Computed values

Calculations on Ag3K2FrSb2 [R-3m, rhombohedral] with PET-MAD-S 1.6 (machine-learned potential) yield a mean atomic volume of 34 Å³ per atom.

Calculations on NiPtFe4 [P6/mmm, hexagonal] ((0001)-plane biaxial strain: -1%) with PET-OMat-S (machine-learned potential) yield a mean atomic volume of 11 Å³ per atom.

With HSE06 hybrid DFT, we obtain for scheelite-type calcium molybdate [I4_1/a, tetragonal] (under 6 GPa) a mean atomic volume of 12 Å³ per atom. As measured, CaMoO4 (I41/a) at ambient pressure has a volume of 12.99 Å³/atom (298 K, diffraction).

Calculations on PtZrSe2Te2 [P-3m1, trigonal] with r2SCAN+D3(BJ) yield a mean atomic volume of 26 Å³ per atom.

Calculations on BiSn3Pd4Ba2 [P-4m2, tetragonal] with DFT (PBEsol) yield a mean atomic volume of 24 Å³ per atom.

Calculations on VMo4Sn [Cmmm] with DFT (PBEsol) yield a mean atomic volume of 16 Å³ per atom.

With r2SCAN+rVV10, we obtain for C4H4N6S2 [C2/c, monoclinic] (under 4 GPa) a mean atomic volume of 10 Å³ per atom. Experimentally, C4H4N6S2 (C2/c) at ambient pressure has a volume of 11.82 Å³/atom (293 K, diffraction).

Calculations on BiSbSe4 [C2/m, monoclinic] with rev-vdW-DF2 yield a mean atomic volume of 27 Å³ per atom.

Calculations on Hf2Zr2Se7Te [Cm] (-1% uniaxial strain along [001]) with rVV10 yield a mean atomic volume of 27 Å³ per atom.

With r2SCAN+rVV10, we obtain for SnTi2Se6 [C2/m, monoclinic] a mean atomic volume of 24 Å³ per atom.

With DFT (PBEsol), we obtain for Ti2MoNbO8 [C222, orthorhombic] a mean atomic volume of 12 Å³ per atom.

Calculations on carbon dioxide [P4_2/mnm, tetragonal] with HSE06+D3 yield a mean atomic volume of 15 Å³ per atom. Measurements on CO2 (Pa-3) find a volume of 14.82 Å³/atom (150 K, diffraction).

With vdW-DF2, we obtain for Ni3Co3FeMn [Cmmm, orthorhombic] a mean atomic volume of 12 Å³ per atom.

With Tersoff (force field), we obtain for 6H-silicon carbide [P6_3mc, hexagonal] (initial symmetry P63mc, configuration 2) a mean atomic volume of 10 Å³ per atom. Experimentally, it has a volume of 10.36 Å³/atom (6-layer polytype, diffraction).

With r2SCAN meta-GGA, we obtain for Au2Mn [I4/mmm, tetragonal] a mean atomic volume of 17 Å³ per atom.

With DFT (PBEsol), we obtain for Pt3LaGe [P4mm, tetragonal] a mean atomic volume of 19 Å³ per atom.

With WC, we obtain for ScMnPt2 [P4/mmm] (-1.2% biaxial strain in the (001) plane) a mean atomic volume of 15 Å³ per atom.

Calculations on CoRh5 [P-3m1, trigonal] with rVV10 yield a mean atomic volume of 14 Å³ per atom.

Calculations on Sn5S2SeTe2 [R-3m] with r2SCAN meta-GGA yield a mean atomic volume of 28 Å³ per atom.

Calculations on Co2Mn2TiZr [Imm2, orthorhombic] with DFT (PBEsol) yield a mean atomic volume of 13 Å³ per atom.

With SevenNet-l3i5 (machine-learned potential), we obtain for Fe3C2 [Cmcm, orthorhombic] a mean atomic volume of 9 Å³ per atom.

Calculations on GaIr2LaSi [I4mm, tetragonal] with DFT (PBEsol) yield a mean atomic volume of 18 Å³ per atom.

With DFT (PBEsol), we obtain for wolframite-type scandium tantalate a mean atomic volume of 12 Å³ per atom.

Calculations on MnBO3 [R-3c, rhombohedral] with DFT (PBEsol) yield a mean atomic volume of 9 Å³ per atom.